First-principles data

LMBJ run on Sn4S3Se [Amm2], on the lattice of Pb4S3Se finished: computed smallest valence-to-conduction band gap at the same k-point = 1.239 eV [experimental value: SnS0.75Se0.25 (alloy, orthorhombic, Pnma): smallest direct gap = 1.2 eV (film, UV-Vis transmission)]
evGW0@r²SCAN run on Sn4Se3SC4N4F4 [Pm], -1.5% biaxial strain in the (001) plane finished: computed smallest valence-to-conduction band gap at the same k-point = 4.614 eV
HSE06 hybrid DFT run on In3AuO6 [P-1], external pressure of 2 GPa finished: computed smallest valence-to-conduction band gap at the same k-point = 3.000 eV, median photon energy of the optical transitions = 7.972 eV
DD-RSH-CAM run on akimotoite (magnesium metasilicate) [R-3] finished: computed smallest valence-to-conduction band gap at the same k-point = 10.35 eV [experimental value: MgSiO3 (enstatite, Pbca): band gap = 8.8 eV (300 K, normal-incidence specular reflectance)]
HSE06 hybrid DFT run on CsY2TlS4 [P-6m2] finished: computed smallest valence-to-conduction band gap at the same k-point = 3.501 eV
QSGW run on RbBaRhF6 [F-43m] finished: computed smallest valence-to-conduction band gap at the same k-point = 7.756 eV
DFT-LDA run on tin disulfide (SnS2), nanosheet, in-plane εxx = εyy = -2.4% finished: computed smallest valence-to-conduction band gap at the same k-point = 1.762 eV
DFT (PBEsol) run on BiTlF6 [Fm-3m], +1.2% uniaxial deformation along [001] finished: computed smallest valence-to-conduction band gap at the same k-point = 2.775 eV
r²SCANh run on Cs2PtBi2 [Cmcm] finished: computed smallest valence-to-conduction band gap at the same k-point = 1.222 eV
vdW-DF-cx run on Pb3CdS2Se2 [R3m], (11-20) biaxial strain, ε∥ = -2.25%, ε⊥ = 0 finished: computed smallest valence-to-conduction band gap at the same k-point = 0.478 eV
ωB97X run on KAuPSe3 [C2/m] finished: computed smallest valence-to-conduction band gap at the same k-point = 6.556 eV [experimental value: band gap = 1.93 eV (powder, 295 K, diffuse reflectance absorption edge)]
HSE06 hybrid DFT run on Ba2TaNbO7 [Amm2] finished: computed smallest valence-to-conduction band gap at the same k-point = 4.055 eV